Simulation summary

CaMgLa2Ga8 (P-4m2, no. 115) (1:1 superlattice) was studied in GGA-PBEsol, where its atomic volume equals 20.3 A^3/atom.
Zn2C3 (C2/m) was studied in PET-OMat-S (machine-learned potential) (remark: doubtful), where its atomic volume equals 11.9 A^3/atom.
MgAg2SnTe4 (P-42m, no. 111) was studied in r2SCAN meta-GGA, where its atomic volume equals 33.5 A^3/atom.
Within GGA-PBEsol, LaAgPb (P6_3mc, no. 186) is found to have an atomic volume of 26.5 A^3/atom.
Within MACE-MPA-0 (machine-learned potential), Ag2ZnCdInGa (Pm, no. 6) (1:1 superlattice) (remark: doubtful: it relaxed to a cell whose proportions differ from the given one's by over 8%) is found to have an atomic volume of 19.6 A^3/atom.
IrCo2Ni2 (P4/n, no. 85) (2:2 superlattice) was studied in GGA-PBEsol, where its atomic volume equals 11.1 A^3/atom.
RuSi2 (P4/mmm, no. 123) was studied in r2SCAN meta-GGA, where its atomic volume equals 14.3 A^3/atom.
FrKAgAuTe2 (P-3m1, no. 164) (2:2 superlattice) was studied in MS-B86bl, where its atomic volume equals 36.2 A^3/atom.
Within r2SCAN meta-GGA, TiHfCN (C2/m) is found to have an atomic volume of 11.0 A^3/atom.
YLuTa2N4 (P-6m2, no. 187) (2:2 superlattice) was studied in GGA-PBEsol, where its atomic volume equals 11.6 A^3/atom.
Within PET-OMat-S (machine-learned potential), FeCoPt6 (Fm-3m) (1 + 1 superlattice) is found to have an atomic volume of 14.7 A^3/atom.
Within GGA-PBEsol, Mg4La6GaSn (Cmmm, no. 65) (1:1 superlattice) is found to have an atomic volume of 28.9 A^3/atom.
Within GGA-PBEsol, LaAgIn3 (I4mm) is found to have an atomic volume of 24.8 A^3/atom.
Within PET-OMat-S (machine-learned potential), InBr (Fm-3m, no. 225) is found to have an atomic volume of 37.6 A^3/atom. Measurements on InBr (Cmcm) find a volume of 32.67 Å³/atom (diffraction).
YLuCr2O8 (Pmma) (2 + 2 superlattice) was studied in SevenNet-l3i5 (machine-learned potential), where its atomic volume equals 13.3 A^3/atom.
SrLiCuO2 (P-4m2) (2 + 2 superlattice) was studied in vdW-DF2, where its atomic volume equals 15.3 A^3/atom.